| Compound | Space group | Case | Functional | Remark | Result | measured |
|---|---|---|---|---|---|---|
| In2NAs | P3m1 | (11-20) surface, 7.7 Å film | GGA-PBEsol | - | theoretical VBM–CBM gap 0.39 eV | - |
| Cd4Hg3ZnTe8 | C2, no. 5 | - | GGA-PBEsol | - | formation enthalpy -0.28 eV/atom | - |
| Ga2Cd3GeO8 | Cm, no. 8 | - | r²SCAN | - | theoretical VBM–CBM gap 1.03 eV | - |
| (010) GaInS3 surface | Cc, no. 9 | 6.7 Å film | rSCAN | - | ionization potential 6.74 eV | - |
| (100) Fe2BaP2 surface | I4/mmm, no. 139 | 7.6 Å film | DFT-LDA | doubtful: it includes the strain energy of another functional's geometry | γ_surf 2.02 J m-2 | - |
| CdMgCl4 | C2/m, no. 12 | two-dimensional crystal, 1 layer | optB86b-vdW | - | theoretical minimum vertical band gap 4.196 eV | - |
| TiCo | Pm-3m, no. 221 | - | GGA-PBE | doubtful: the run may have ended in a false, metastable or unconverged electronic or spin state | magnetic moment per atom 0.00 μB/atom | - |
| 2H-WS2 | P63/mmc | sheet, 3 layers | DFT-LDA | - | ionization potential 5.46 eV | WS2 (R3m): ionisation energy 5.74 eV (film, 1 layer) |
| (11-20) CaSrSTe surface | R3m, no. 160 | 8.8 Å film | PW91 | doubtful: it includes the strain energy of another functional's geometry | γ_surf 0.68 J m-2 | - |
| In3PAs2 | Imm2 | - | DFT-LDA | doubtful | ΘD (elastic) 251.5 K | - |
| Si2SnC | P31m, no. 157 | - | GGA-PBE | - | CBM effective mass 0.34 m_0 | - |
| Al2GaP3 | P3m1, no. 156 | - | GGA-PBE | - | V/N 21.1 Å³ per atom | - |
| chromium(III) bromide | - | two-dimensional crystal | GGA-PBE | - | electron affinity 4.75 eV | - |
| SiGe15 | P3m1, no. 156 | neutral missing Ge atom (site 12 of 15), 48-atom cell, Ge-rich | PET-OMat-S (machine-learned potential) | - | ΔEf 2.39 eV | - |
| Ga2AgCuSe4 | I-4, no. 82 | - | GGA-PBEsol | - | density 5.692 g/cc; average nearest-neighbor distance ⟨dNN⟩ 2.429 Å; unit cell dimension a 5.723 Å; unit cell dimension c 11.17 Å; mean nearest-neighbour (NN) distance of silver for a coordination number of 4 2.575 Å; mean nearest-neighbour (NN) distance of copper for a coordination number of 4 2.397 Å | - |
| rutile TiO2 | P42/mnm | (100) surface, 7.0 Å film | GGA-PBE | - | ionization potential 7.75 eV | TiO2 (P42/mnm): ionisation energy 8 eV ((110) face) |
| C40 tantalum digermanide | - | - | GGA-PBEsol | - | V/N 15.8 Å³ per atom | volume 15.79 Å³/atom (diffraction) |
| (001) rocksalt indium(III) nitride surface | - | 7.0 Å film | LDA (VWN) | doubtful: it includes the strain energy of another functional's geometry | γ_surf 1.10 J m-2 | - |
| barium titanium oxide | Pm, no. 6 | neutral missing O atom (next to 2 Ti), under -1% of biaxial strain in the (001) plane, 30-atom cell | GGA-PBEsol | - | average displacement of first-nearest-neighbor atoms away from the defect site 0.090 Å; largest displacement of a host atom 0.108 Å | - |
| AgF2 | P21/c | sheet, 2 layers | DFT-LDA | - | work function 7.53 eV | - |
| Sn2SSe | Pmc21, no. 26 | - | PBE0@PBE | - | theoretical minimum vertical band gap 1.863 eV | - |
| AlBNP | P3m1, no. 156 | Zn replacing Al, 1 in 9 | PBE+D3(BJ) | doubtful | net spin magnetisation per cell 1 μ_B | - |
| YScO3 | Cm, no. 8 | - | GGA-PBEsol | - | formation enthalpy -3.51 eV/atom | - |
| scandium orthotantalate | I41/a, no. 88 | - | GGA-PBE | - | formation enthalpy -3.12 eV/atom | - |